Calculated properties

Formula; Symmetry; Case; Method; Remark; Result; lab value
ordered Sn0.2Ge0.8S0.8Se0.2; R3m; -; rev-vdW-DF2; -; "lattice constant a 3.879 Å; lattice constant c 49.96 Å; density 4.717 g/cm³; mean distance to the nearest neighbour 2.635 Å"; -
Pb3Ti2SnO9; Cm; -1% uniaxial strain along [001]; BLYP; -; theoretical smallest direct gap 2.126 eV; -
Ga3PAs2; Imm2; -2.25% uniaxial strain along [001]; HSE06@PBE; -; theoretical band gap 1.32 eV; -
NaAgCl2; P-3m1; -; PET-OMAD-S (machine-learned potential); -; "transverse speed of sound in a polycrystal 1.729 km/s; elastic Debye temperature 209.4 K"; -
MgIn2Te4; I-4; -; DFT-PBEsol; without LO-TO splitting; highest zone-center phonon frequency 257 cm⁻¹; -
TiNbW2Co8; P3m1; +1.5% biaxial strain in the (11-20) plane; DFT-PBEsol; -; volume 12.0 Å³ per atom; -
MnC2O6; P21/c; spins alternating (001) planes; DFT (LDA); doubtful: it includes the strain energy of another functional's geometry; energy relative to the ferromagnetic start -24.52 meV per Mn atom; -
Ga5AlAs5P; P3m1; -; DFT-PBEsol; -; "elastic constant C13 30.96 GPa; elastic constant C33 159.3 GPa; elastic constant C44 34.92 GPa; Poisson's ratio (Hill average) 0.250; Vickers hardness (empirical estimate) 6.535 GPa; longitudinal speed of sound in a polycrystal 5.167 km/s"; -
TiO2; P42/nmc; -; GW (G₀W₀@PBE); -; theoretical smallest direct gap 3.908 eV; TiO2 (anatase, I41/amd): smallest direct gap 3.5 eV
ordered GeS0.5Se0.5; -; ultrathin sheet, +4% uniaxial strain along a shortest lattice vector, other dimensions held; LAK; doubtful; electron affinity 3.23 eV; -
rock-salt TaC; Fm-3m; -; DFT-PBE; -; volume 11.2 Å³ per atom; volume 11.04 Å³/atom (diffraction)
Mn2CoNiSb2; R3m; -; DFT-PBE; -; "density of states within about 0.2 eV of the Fermi level 0.360 states/eV per atom; spin polarisation near the Fermi level 95.20 %; largest spin moment on one atom 3.335 μB"; -
β-BiI; C2/m; -; r2SCAN+D3(BJ); -; mean electron effective mass 0.20 electron masses; electron mass 0.15 m_e (2.6e+18 carriers per cm³, in the basal plane, Shubnikov-de Haas cyclotron mass)
AlN; -; ultrathin sheet, +0.8% biaxial strain in its plane; DFT-HSE06; -; theoretical band gap 3.94 eV; -
SnWO5; Cc; -; DFT-r2SCAN; -; formation energy -1.99 eV per atom; -
Ag2SnBr6; Fm-3m; on the lattice of K2SnBr6; HSE06@PBE; -; theoretical band gap 2.13 eV; -